{"compound": "SnSSe", "space_group": "#5", "system": "aluminum dopant on a tin site (next to 2 S and 4 Se), 1 of 8 replaced", "method": "PBE0", "calculated largest eigenvalue gap in the neighborhood of the Fermi level [eV]": 0.778, "total spin magnetic moment of the cell [μB]": 1, "maximum atom-resolved spin moment [μB]": 0.171, "measured": "SnSSe (alloy, P-3m1): band gap = 1.59 eV (nanostructure, diffuse reflectance)"}